Computed values

At the DFT-PBE level, the (100) facet of eta2-AlCu (C2/m, #12) (t_film = 10.9 Å) shows a work function φ of 4.08 eV. At the DFT (r2SCAN) level, a neutral Ni-on-Ti antisite (NiTi) (site 2 of 2) in Ti₂CoNiSi₂ (Pmn2₁, #31) (calculated in a cell of 24 atoms) (remark: doubtful: the average over energy may be far from the value at the Fermi level itself, and can even change the other way) shows a D(E) averaged from about 0.4 eV below to about 0.4 eV above E_F of 0.730 states/eV per atom. According to DFT (LDA), the (001) facet of C49 TiSi₂ (Cmcm, #63) (t_film = 5.4 Å) has a work function φ of 4.63 eV. Experiment gives TiSi2 (Fddd) a work function of 4.53 eV (photoemission in ultrahigh vacuum). At the MACE-MPA-0+D3(BJ) (machine-learned potential) level, ordered Hf₀.₇₅Zr₀.₂₅O₂ (P1, #1) shows a mean atomic volume of 11.2 Å^3/atom. According to DFT-PBE, neutral interstitial Hf (Hfᵢ) in HfMoC (Pnma, #62) (calculated in a cell of 24 atoms) has a D(E) averaged from about 0.4 eV below to about 0.4 eV above E_F of 0.481 states/eV per atom. At the SevenNet-0 (machine-learned potential) level, B₂PSb (P3m1, #156) shows a mean atomic volume of 15.1 Å^3/atom. At the DFT (LDA) level, P substituting for S (next to 3 W) in TaWS2Se2 (P3m1) (1 in 8) (remark: doubtful: it includes the strain energy of another functional's geometry) shows a substitution energy of 1.85 eV. According to DFT-PBE, a neutral Al-on-Nb antisite (AlNb) in NbCo₂Al (P4/mmm, #123) (calculated in a cell of 32 atoms) has a D(E) averaged from about 0.4 eV below to about 0.4 eV above E_F of 0.780 states/eV per atom.